- KNbO3 (R-3, rhombohedral): r²SCAN volume 15.2 Å³/atom; vs measured: KNbO3 (P4mm): volume = 12.98 Å³/atom (diffraction)
- BiNbO4 (C2/c, monoclinic): r²SCAN volume 13.2 Å³/atom; vs measured: BiNbO4 (P-1): volume = 13.55 Å³/atom (diffraction)
- SnTaO3 (Fd-3m): r²SCAN volume 14.7 Å³/atom; vs measured: SnTaO3 (Pm-3m): volume = 11.68 Å³/atom (diffraction)
- LaBi8Fe7(BO3)16 (P-1, triclinic): r2SCAN+U volume 11.1 Å³/atom
- Na8Mg9Al6SiP16 (P1): HSEsol volume 20.4 Å³/atom
- Hf11N12 (P-3m1, trigonal): PBEsol volume 11.6 Å³/atom
- CsBa7Hf8N16 (Amm2): r²SCAN volume 18.1 Å³/atom
- EuHg23Cd8S32 (P-42m, tetragonal): r2SCAN+rVV10 volume 25.7 Å³/atom
- SnB2O4 (Pbcn, orthorhombic): HSE06 volume 11.9 Å³/atom
- LiGdHg7Zn7Se8S8 (Cm, monoclinic): r2SCAN+rVV10 volume 24.2 Å³/atom
- Ca4Mg2Sb2S3 (P-3m1): r2SCAN+rVV10 volume 25.3 Å³/atom
- Na6Sn2(BO3)4(SO4) (Fd-3, cubic): r²SCAN volume 11.9 Å³/atom
- TlGa2(OH)6F3 (P-3c1, trigonal): HSE06+D3 volume 9.4 Å³/atom
- Ag3NbO4 (P-1, triclinic): r²SCAN volume 14.4 Å³/atom
- Mo3Pt3C (C2/m, monoclinic): r²SCAN volume 13.9 Å³/atom
- NaV6S8 (P2, monoclinic): r²SCAN volume 17.6 Å³/atom